When Ga2InPAs2(11-20) surface (#156) (10.3 Å film) is calculated with PBE, the theoretical lowest direct bandgap is 0.942 eV.

When the (100) surface of GeSiO4 (Pmn21) (4.2 Å film) is calculated with PBE, the theoretical lowest direct bandgap is 0.344 eV.

When an atomically thin sheet of W2SSe3 (#11) (2 layers) is calculated with HSE06@PBE, the theoretical lowest direct bandgap is 1.862 eV.

We ran HSE06@PBE on TaLaO4 (#12) and found that its theoretical lowest direct bandgap is 6.117 eV.

When Bi2O2Te(101) surface (#139) (11.5 Å film) is calculated with r2SCAN, the theoretical lowest direct bandgap is 1.016 eV.

We ran r2SCAN on the (100) surface of SiGe (Iba2) (10.2 Å film, hydrogen-capped) and found that its theoretical lowest direct bandgap is 0.432 eV.

When zinc-blende ZnSe(110) surface (12.0 Å film) is calculated with PBEsol, the theoretical lowest direct bandgap is 1.716 eV. In the lab, bulk ZnSe (cubic, F-43m) shows a band gap of 2.67 eV (300 K).

We ran r2SCAN on SnGeO4(001) surface (#13) (10.1 Å film) and found that its theoretical lowest direct bandgap is 1.157 eV.

When Bi2Te2Se (#166) is calculated with LAK, the theoretical lowest direct bandgap is 0.459 eV. Experiment gives Bi2Te2Se (R-3m) a band gap of 0.3 eV (kawazulite, rhombohedral tetradymite-type, single crystal, 295 K, infrared reflectance with Kramers-Kronig analysis).

We ran PBE+D3 on wurtzite CdS(10-10) surface (10.9 Å film) and found that its theoretical lowest direct bandgap is 1.463 eV. When bulk CdS (greenockite, P63mc) is measured, the band gap is 2.4 eV.

We ran HSE06@PBE on an atomically thin sheet of LiOH (#129) (1 layer) and found that its theoretical lowest direct bandgap is 5.618 eV.

When a (11-20) slab of GaInNAs (about 7 Å thick (on the ordered crystal's own axes), with Sb for the outermost As) is calculated with HSE06, the theoretical lowest direct bandgap is 0.576 eV.

When rock-salt RbF(001) surface (17.2 Å film) is calculated with r2SCAN, the theoretical lowest direct bandgap is 5.749 eV. In experiments on bulk RbF (Fm-3m), the band gap is 10.3 eV.

We ran HSE06@PBE on Janus SnSSe (P3m1) and found that its theoretical lowest direct bandgap is 1.979 eV.

When LuLaO3(11-20) surface (#156) (5.6 Å film) is calculated with PBE, the theoretical lowest direct bandgap is 2.909 eV. Measurements on LuLaO3 (Pnma) find an optical gap of 5.6 eV (at an unstated temperature, on a single crystal).

When AuK5Sb2 (#166) is calculated with PBE, the theoretical lowest direct bandgap is 1.019 eV.

When WMoSSe3 (Cm) is calculated with r2SCAN+rVV10, the theoretical lowest direct bandgap is 1.413 eV.

When a (001) slab of InI (about 12 Å thick) is calculated with HSEsol, the theoretical lowest direct bandgap is 1.954 eV.

When Al2PSb(11-20) surface (#160) (16.6 Å film) is calculated with PBE+D3, the theoretical lowest direct bandgap is 0.947 eV.

When rutile (TiO2) is calculated with PBE, the theoretical lowest direct bandgap is 1.890 eV. Experimentally, it has a smallest direct gap of 3.2 eV (rutile).

We ran r2SCAN on MoCaBa2O6(110) surface (#225) (8.8 Å film) and found that its theoretical lowest direct bandgap is 2.217 eV.

We ran HSE06 on a (001) film of Ba2SnO4 (about 13 Å thick, with Sr for the outermost Ba) and found that its theoretical lowest direct bandgap is 4.235 eV.

When an atomically thin sheet of Ge2PBr (#31) (2 layers) is calculated with HSE06@PBE, the theoretical lowest direct bandgap is 1.717 eV.

We ran HSE03 on an atomically thin sheet of 1T-SnSe2 (#164) (1 layer) and found that its theoretical lowest direct bandgap is 1.607 eV. Experiment gives bulk SnSe2 (CdI2 type (C6), P-3m1) a smallest direct gap of 1.62 eV (direct transition, optical absorption).

We ran PBEsol on clinopyroxene MgGeO3 (#15) and found that its theoretical lowest direct bandgap is 2.735 eV. In the lab, MgGeO3 (Pbca) shows an optical gap of 5.68 eV (polycrystal, 295 K, diffuse reflectance).

When Cd3SeS2 (Imm2) is calculated with r2SCAN, the theoretical lowest direct bandgap is 1.305 eV.

When Zn2MgS3 (#160) is calculated with PBEsol, the theoretical lowest direct bandgap is 2.310 eV.

We ran HSE06@PBE on WZnO4(001) surface (#13) (4.9 Å film) and found that its theoretical lowest direct bandgap is 5.839 eV.

When an atomically thin sheet of 4H-SnS2 (1 layer) is calculated with LDA, the theoretical lowest direct bandgap is 1.688 eV. Experiment gives bulk SnS2 (CdI2 type (C6), P-3m1) a smallest direct gap of 2.88 eV (direct transition, optical absorption).

We ran HSEsol on Ga5P2As3 (#160) and found that its theoretical lowest direct bandgap is 1.714 eV. In experiments on GaAs0.6P0.4 (alloy, F-43m), the band gap is 1.91 eV (300 K).

When BiTl2SbSe4(010) surface (#12) (8.4 Å film) is calculated with PBEsol, the theoretical lowest direct bandgap is 1.169 eV.

We ran PBE+D3(BJ) on an atomically thin sheet of In2SeS (#164) (1 layer) and found that its theoretical lowest direct bandgap is 1.812 eV.